Computed values

DFT-PBE gives HfLu2O4S (space group R-3m) a volume of 13.9 Å³/atom.
r²SCAN+U gives wolframite-type MgO4W (space group P2/c) a volume of 10.9 Å³/atom. When MgO4W (P2/c) is measured, the volume is 10.98 Å³/atom (diffraction).
r²SCAN+rVV10 predicts that Na2BaCdP2 (space group Pmc21) has a shear modulus of 15.8 GPa and a Young's modulus of 41.7 GPa.
r²SCAN0 predicts that SrBeF4 (space group I41/amd) has a net magnetic moment of 0.00 μB/atom.
DFT-PBE predicts that PrPt2O4 (space group I41/a) has a volume of 13.3 Å³/atom.
DFT-r2SCAN gives F6RbTa (space group P42/mcm) a volume of 18.5 Å³/atom.
DFT-r2SCAN predicts that Y3Fe2C3 (space group I4/mmm) has a formation energy of -0.26 eV/atom.
DFT-r2SCAN predicts that A-site-ordered perovskite CaCu3Mn4O12 has a largest atomic moment of 2.42 μB and a magnetisation of 0.57 T.
DFT-r2SCAN gives Cd3Y (space group Fm-3m) a volume of 22.7 Å³/atom. Experiment gives it a volume of 25.45 Å³/atom (diffraction).
DFT-r2SCAN predicts that OPSi2U5 (space group Cmcm) has a largest atomic moment of 2.02 μB, a magnetisation of 0.18 T and a size of the spin polarisation at Fermi level of 19 %.
DFT-r2SCAN gives MgZnTi2O6 (space group R-3) a density of 4.55 g/cm³, an energy above competing phases of 5 meV/atom and a cohesive energy of 5.91 eV/atom.
r²SCAN+U+rVV10 predicts that Cl6K2MnV (space group Pmc21) has a theoretical band gap of 3.23 eV.
r²SCAN+rVV10 predicts that AsSb (space group R3m) has a formation energy of -0.01 eV/atom.
r²SCAN+rVV10 predicts that Cs2S (space group P42/mnm) has a volume of 53.1 Å³/atom. Experiment gives Cs2S (Pnma) a volume of 39.93 Å³/atom (diffraction).
derived from the RPA on formation and cohesion (on PBEsol's orbitals) predicts that B20 CoSi has a heat of formation per weight by the RPA of 1.087 kJ/g.
DFT-r2SCAN gives NaFe2O4 (space group P-1) a density of 4.00 g/cm³ and a cohesive energy of 4.72 eV/atom.